Simulation summary

When tetragonal ordered BeSe<sub>0.5</sub>S<sub>0.5</sub> in #115 is calculated with HSE06, the theoretical min. direct gap is 3.61 eV. We ran HSE06 on NbBr4Cl in P-1 and found that its theoretical min. direct gap is 2.59 eV and its theoretical band gap with SOC is 2.46 eV. We ran HSE06 on stannite Cu<sub>2</sub>MgSnS<sub>4</sub> and found that its theoretical min. direct gap is 1.58 eV, its theoretical band gap with SOC is 1.57 eV, its density is 3.95 g cm⁻³ and its decomposition energy (negative if stable) is -10 meV per atom. In the lab, Cu2MgSnS4 (I-42m) shows a band gap of 1.6 eV. We ran r²SCAN on tetragonal Ba<sub>3</sub>Sc<sub>2</sub>O<sub>6</sub> in #139 and found that its theoretical min. direct gap is 2.41 eV. We ran HSE06 on triclinic Rb<sub>4</sub>In<sub>2</sub>S<sub>5</sub> in #2 and found that its theoretical min. direct gap is 3.15 eV and its theoretical band gap with SOC is 3.14 eV. When orthorhombic PbTi<sub>2</sub>O<sub>6</sub> in #60 is calculated with HSE06, the theoretical min. direct gap is 3.38 eV. We ran r²SCAN on tetragonal NaLi<sub>3</sub>SiO<sub>4</sub> in #87 and found that its theoretical min. direct gap is 5.42 eV. We ran HSE06 on double perovskite Sr<sub>2</sub>ZnMoO<sub>6</sub> in #87 and found that its theoretical min. direct gap is 3.91 eV, its theoretical band gap with SOC is 3.78 eV, its density is 5.80 g cm⁻³ and its decomposition energy (negative if stable) is 26 meV per atom. Measurements on it find a band gap of 2.7 eV (powder, diffuse reflectance). We ran HSE06 on Ce11O20 in P-1 and found that its theoretical min. direct gap is 0.08 eV. We ran HSE06 on triclinic In<sub>2</sub>O(PO<sub>4</sub>) in #2 and found that its theoretical min. direct gap is 3.60 eV. We ran r²SCAN on monoclinic Li<sub>5</sub>SnP<sub>3</sub> in #15 and found that its theoretical min. direct gap is 0.12 eV and its theoretical band gap with SOC is 0.09 eV. When tetragonal ordered Mg<sub>0.5</sub>Zn<sub>0.5</sub>Te in #115 is calculated with HSE06, the theoretical min. direct gap is 2.55 eV. When zircon-type LuAsO<sub>4</sub> is calculated with r²SCAN, the theoretical min. direct gap is 4.71 eV. When monoclinic Zn<sub>3</sub>Ta<sub>2</sub>O<sub>8</sub> in #15 is calculated with HSE06, the theoretical min. direct gap is 5.40 eV, the theoretical band gap with SOC is 5.40 eV, the density is 7.09 g cm⁻³ and the decomposition energy (negative if stable) is -14 meV per atom. In the lab, it shows a band gap of 4.5 eV (powder, UV-Vis diffuse reflectance). When Mg3ZnSe4 in P-43m is calculated with HSE06, the theoretical min. direct gap is 3.26 eV and the theoretical band gap with SOC is 3.12 eV. When trigonal MgZn<sub>2</sub>As<sub>2</sub> in #164 is calculated with HSE06, the theoretical min. direct gap is 1.56 eV and the theoretical band gap with SOC is 0.58 eV. When CsMg2P3O10 in Pbcn is calculated with HSE06, the theoretical min. direct gap is 6.85 eV. When CuHgInTe3 in Cm is calculated with HSE06, the theoretical min. direct gap is 0.55 eV. We ran HSE06 on orthorhombic NaNbO<sub>3</sub> in #62 and found that its theoretical min. direct gap is 3.63 eV and its theoretical band gap with SOC is 3.63 eV. Experimentally, NaNbO3 (Pbcm) has a smallest direct gap of 4.45 eV (295 K, spectroscopic ellipsometry) and a band gap of 3.4 eV (photoconductivity). When orthorhombic Ca<sub>2</sub>BiVO<sub>6</sub> in #36 is calculated with HSE06, the theoretical min. direct gap is 4.21 eV and the theoretical band gap with SOC is 4.03 eV. When monoclinic CsBiO<sub>2</sub> in #15 is calculated with HSE06, the theoretical min. direct gap is 3.40 eV. We ran HSE06 on Sr3Ga2As4 in C2/c and found that its theoretical min. direct gap is 1.46 eV and its theoretical band gap with SOC is 1.31 eV. We ran HSE06 on LiAlS2 in I-42d and found that its theoretical min. direct gap is 4.59 eV. When CaZn(CO3)2 in R-3 is calculated with HSE06, the theoretical min. direct gap is 7.11 eV. When monoclinic Na<sub>3</sub>GeSe<sub>3</sub> in #14 is calculated with HSE06, the theoretical min. direct gap is 2.94 eV and the theoretical band gap with SOC is 2.87 eV. We ran HSE06 on triclinic Mg<sub>7</sub>V<sub>9</sub>O<sub>16</sub> in #2 and found that its theoretical min. direct gap is 2.92 eV and its density is 4.76 g cm⁻³. When K4SrI6 in R-3c is calculated with HSE06, the theoretical min. direct gap is 4.79 eV. We ran HSE06 on rhombohedral Ca<sub>3</sub>ZnMnO<sub>6</sub> in #167 and found that its theoretical min. direct gap is 4.38 eV. We ran HSE06 on tetragonal KNaLaNbO<sub>5</sub> in #129 and found that its theoretical min. direct gap is 5.15 eV, its density is 4.46 g cm⁻³ and its decomposition energy (negative if stable) is -26 meV per atom. We ran HSE06 on tetragonal LaMoO<sub>4</sub> in #88 and found that its theoretical min. direct gap is 1.90 eV, its density is 5.84 g cm⁻³ and its decomposition energy (negative if stable) is 25 meV per atom. When ZnSnSbP in Cc is calculated with HSE06, the theoretical min. direct gap is 0.86 eV and the theoretical band gap with SOC is 0.79 eV. We ran HSE06 on orthorhombic Ba<sub>5</sub>Sb<sub>2</sub>O<sub>2</sub> in #62 and found that its theoretical min. direct gap is 1.62 eV, its theoretical band gap with SOC is 1.44 eV, its density is 5.07 g cm⁻³ and its decomposition energy (negative if stable) is 18 meV per atom.